DFT results

At the GGA-PBE level, Ge4 Ni1 Pd1 Pt2 (space group Pm) shows a shortest Ge nearest-neighbour distance of 2.438 angstrom and a first-shell Ge bond distance (max.) of 2.942 angstrom. At the GGA-PBE level, Fe1 Mn3 P4 (space group Pm) (-0.75% (010) biaxial strain) shows a first-shell Fe bond distance (max.) of 2.349 angstrom and a (010) out-of-plane strain of 0.851 %. According to GGA-PBEsol, AuPb2Ge2 (space group Aea2) has a DOS near E_F (about ±0.2 eV) of 0.444 states/eV per atom. According to r²SCAN, As2 Zn3 (space group P42/nmc) has an average volume per atom of 20.3 A^3/atom. Experimentally, it has a volume of 20.33 Å³/atom (diffraction). According to PBEsol+D3(BJ), Ag1 Cd1 Li2 (space group F-43m) has a lowest zone-centre optic mode frequency (negative when imaginary) of 145.0 cm⁻¹. According to PET-OMat-S (machine-learned potential), In (space group Im-3m) has a stiffness matrix element C11 of 43.29 GPa, a stiffness matrix element C12 of 35.20 GPa and a stiffness matrix element C44 of -0.10 GPa. According to SCAN, ordered Hf0.5Zr0.5AsP (space group Pm) (remark: doubtful: it includes the strain energy of another functional's geometry) has a formation energy of -0.94 eV per atom. According to GGA-PBE, Mo4 N6 Ru1 Zr1 (space group P3m1) (-2% strain applied along the [1-100] axis) has a DOS near E_F (about ±0.4 eV) of 0.545 states/eV per atom, a strain energy per atom of 4.672 meV atom⁻¹ and a uniaxial normal stress (compression negative) of -7.182 GPa.